* MnCo3B2 in Fmm2: HSE03 density of states N(E) averaged over approximately EF ± 0.2 eV 0.251 states/eV per atom, spin polarization P close to the Fermi level -33.61 %, largest local magnetic moment (spin contribution) 3.346 Bohr magnetons
* Ba5Ga in P4/mmm: r2SCAN+SOC (remark: doubtful: it includes the strain energy of another functional's geometry) formation energy -0.12 eV atom⁻¹
* Ca2InPd2 in No. 15: r2SCAN mass per unit volume 5.905 g/cm^3, average nearest-neighbour interatomic distance 2.837 Å, lattice parameter a 10.15 Å, lattice parameter b 5.729 Å, c-axis lattice parameter 8.160 Å, conventional-cell β 104.7 deg [experimental value: a = 10.176, b = 5.741, c = 8.127 Å (X-ray powder and single-crystal diffraction, on the paper's own axes)]
* CoGaPtTi in No. 160, Si at the Ga position, substituted fraction x = 1/8: PBEsol substitutional energy 0.00 eV